DFT results

crystal, space group, case, experimental value, method, remark, result
V₂AlC, P6₃/mmc, -, "formation enthalpy -188 kJ/mol (give or take 0.037, at 298 K, from a reaction's equilibrium temperature)", RPBE on rescaled r²SCAN geometries, -, ΔEf -0.55 eV/atom
"tBuCOOH adsorbed on dried amorphous SiO2, with strained, exposed Si and 1.4 free OH per nm²", -, molecularly adsorbed at 0.69 per nm², -, r²SCAN+rVV10, "one small patch, and a learned potential made the glass; the surface is metastable, as it has a lower form; at best metastable, as a reacted form is lower in r2SCAN+rVV10", energy cost of deforming the surface to its adsorbed geometry 1.24 eV; adsorbate distortion energy 0.47 eV; interaction energy of adsorbate and substrate frozen in their adsorbed geometries -3.47 eV; dispersion component of the adsorption energy from the nonlocal correlation functional -0.34 eV
the gas-phase dissociative ionization e⁻ + Co(C2Me2)(CO)(NO) → Co(CO)(NO) + MeC≡CMe⁺ + 2 e⁻, -, C2Me2: 2-butyne, -, B2GP-PLYP-D3(BJ)//ωB97X-D3(BJ), not checked against measurements, thermodynamic energy threshold E_thr at 0 K 10.95 eV
CCHCHCHC(C)CHC* → CCHC(C)CHCHCC* + H* on Ru(0001) precovered with 2.0 CN/nm², -, surface cell area 1.02 nm², -, rev-vdW-DF2, -, "r(C···H) of the scissile bond in the transition structure 1.48 Å; abs(ν_imag) at the TS, rigid slab 867 cm-1; net Bader charge on the adsorbate in the activated complex -1.43 e; zero-point energy correction to the forward activation energy -0.20 eV"
SiH(NMe2)3 adsorbed on bare monoclinic ZrO2(-111), -, molecularly adsorbed at 0.75 per nm², -, rev-vdW-DF2//r²SCAN+rVV10, not checked against measurements, E_ads (negative for stable adsorption) -1.47 eV
zinc-blende SiGe, -, "Zn at an interstitial site, an ordered alloy, charge +2, atom: Si with 4 Ge at 2.41 to 2.47 Å and 1 Zn at 2.50 Å, 2.5 Å from the defect", -, r²SCAN ΔSCF, such values missed their lab check; one k-point can split like atoms by about 0.3 eV; the frozen core may make Si's shifts 10 to 20% too large, initial-state Si 2p binding-energy shift with respect to the pristine crystal 0.84 eV
monoclinic HfO2, P21/c, "Cu on Hf's site, charge -1, spin 1, about C1 symmetry, nucleus: Cu with 6 O at 1.92 to 2.31 Å, part of the defect and with the most spin", -, PBEsol on HSE06 geometries, not checked against measurements; the ground state is unsure, ⁶³Cu quadrupole coupling constant CQ -5.03 MHz
c-In₂O₃, -, "In vacancy complexed with F incorporated on the O sublattice, charge -1, spin 1/2, on the In site with 6 O at a mean 2.19 Å, about C1 symmetry, nucleus: In with 6 O at 2.08 to 2.22 Å, 2.17 Å from the atom with the most spin", -, r²SCAN on HSE06 geometries, this charge is never the stable one; the isotropic part lacks core polarization, isotropic hyperfine coupling constant a_iso for ¹¹⁵In -110 MHz; axial hyperfine parameter b for indium-115 (with A∥ = a + 2b) -3.21 MHz